formula; symmetry; case; method; result; expt.
Si3GeSn2; Imm2; ε_[010] = -1%, uniaxial; GGA-PBEsol; "cell parameter a 4.119 Å; b 4.093 Å; c 17.64 Å; ρ 4.405 g cm⁻³; average distance from each atom to its closest neighbor 2.493 Å; shortest Si–neighbor distance in the first coordination shell 2.415 Å"; -
monoclinic LaTaO4; P21/c; -1.5% uniaxial strain along [100]; GGA-PBEsol; "cell parameter a 7.513 Å; b 5.550 Å; c 7.800 Å; ρ 7.979 g cm⁻³; average distance from each atom to its closest neighbor 2.025 Å; shortest O–neighbor distance in the first coordination shell 1.919 Å"; LaTaO4 (monoclinic P21/c): a = 7.63, b = 5.579, c = 7.822 Å (ceramic, 303 K, powder diffraction, on the paper's own axes)